DFT results

InGaSe2 (Cm), sheet, 1 layer / r2SCAN+D3(BJ) / average nearest-neighbor distance: 2.511 Å / thickness excluding van der Waals radii: 3.278 Å / a-axis length: 3.876 Å / length of lattice vector b: 10.49 Å
cassiterite (SnO$_2$), neutral V$_{O}$, O-rich limit, 24-atom supercell / DFT (PBE) (remark: doubtful: it includes the strain energy of another functional's geometry) / defect formation energy: 3.88 eV
Se (Pm$\bar{3}$m) / PET-OMat-S (machine-learned potential) / polycrystalline longitudinal elastic wave velocity v$_l$: 3.280 km/s / transverse acoustic velocity v$_T$ in polycrystalline form: 0.850 km/s / Debye temperature from elastic constants: 101.9 K [observed: Se (amorphous): longitudinal speed of sound 1.83 km/s, transverse speed of sound 0.96 km/s (290 K); Se (phase not stated): Debye temperature 150 K (calorimetric, Debye fit near T/theta = 0.3)]
LiBO$_2$ (P2$_1$/c), (010) facet, film 4.4 angstroms in thickness / LAK (remark: doubtful: it includes the strain energy of another functional's geometry) / E$_{surf}$: 1.10 J/m^2
rutile (TiO$_2$), In$_{Ti}$, +1.2% (001) epitaxial strain, dopant fraction 1/8 / DFT (PBEsol) / substitution energy E$_{sub}$: 6.43 eV
BaSrRh4Ge4 (C2/m) / MACE-MPA-0 (machine-learned potential) / ΔE$_f$: -0.77 eV per atom
SnSi$_5$Ge$_6$ (Pm) / DFT (PBE) (remark: doubtful: the gap is so narrow that the bands may be inverted) / electron effective mass m*: 0.28 m_e
ScGaAl$_2$N$_4$ (Pm), neutral V$_{N}$ (next to 1 Al, 2 Ga and 1 Sc), 32 atoms per supercell, pure elements as reference / r2SCAN+D3(BJ)-ATM (remark: doubtful: it includes the strain energy of another functional's geometry) / defect formation energy: 3.85 eV
TiSe$_2$, Sc$_{Ti}$ in a sheet, 8.33% Sc doping / DFT (r2SCAN) / work function φ: 5.84 eV
VTaC$_2$ (R$\bar{3}$m), (10$\bar{1}$0) facet, film 5.3 angstroms in thickness / DFT (PBE) / work function φ: 4.28 eV
NiZnAs2Te2 (Pmn21) / DFT-LDA / ΔE$_f$: -0.02 eV per atom
Ni$_2$GeSi (Pmn2$_1$), (010) facet, film 10.8 angstroms in thickness / DFT (PBE) / E$_{surf}$: 1.63 J/m^2
Na6Cl5Br (C2/m), neutral Na vacancy (next to 1 Br and 5 Cl), 36-atom cell, from the pure elements / r2SCAN+D4 (remark: doubtful: it includes the strain energy of another functional's geometry) / defect formation energy: 5.31 eV
Ga$_2$SeS (P$\bar{6}$m2), neutral Se$_{Ga}$ (next to 1 Ga and 3 S), 32 atoms per supercell, pure elements as reference / DFT-LDA (remark: doubtful: it includes the strain energy of another functional's geometry) / defect formation energy: 2.62 eV
SnSi2O6 (C2/c), (001) surface, 5.1 Å film / DFT (PBE) / theoretical band-gap energy: 1.86 eV
HfSiSe (Pmmn), neutral Se$_{i}$, biaxially strained by -1% in the (100) plane, cell of 24 atoms / DFT (PBEsol) / largest atomic shift in the host crystal: 1.969 Å
RuAl (P213), (001) surface, 7.1 Å film / DFT (PBEsol) / work function φ: 4.67 eV
Cu$_2$CdSnTeS$_3$ (Cm) / DFT (PBEsol) / crystallographic density D$_x$: 5.319 g cm⁻³ / average nearest-neighbor distance: 2.372 Å / Te–neighbour distance averaged over the 4 closest atoms: 2.655 Å / S–neighbour distance averaged over the 4 closest atoms: 2.401 Å
CdI2-type MgI$_2$ / LDA (VWN) / hole effective mass (harmonic mean over directions): 0.682 m_e
rocksalt ZrN, (001) facet, film 13.7 angstroms in thickness / PW91 / near-Fermi-level density of states (DOS, window half-width ≈ 0.2 eV): 0.290 states/eV per atom
Mo$_3$Ag (P2/m), neutral Mo$_{Ag}$, 24-atom supercell / DFT (r2SCAN) / near-Fermi-level density of states (DOS, window half-width ≈ 0.4 eV): 0.676 states/eV per atom
rocksalt MgO, neutral V$_{Mg}$, 54-atom supercell / DFT (PBE) / total magnetization of the cell: 2 μB / maximum local spin moment: 0.228 μB
tetragonal BaO$_2$ (I4/mmm), Ca$_{Ba}$, 1 in every 8 substituted / SevenNet-l3i5 (machine-learned potential) / substitution energy E$_{sub}$: 0.16 eV
zincblende WC / DFT (PBE) / V/N: 13.1 A^3/atom [observed: WC (P-6m2): volume 10.38 Å³/atom (diffraction)]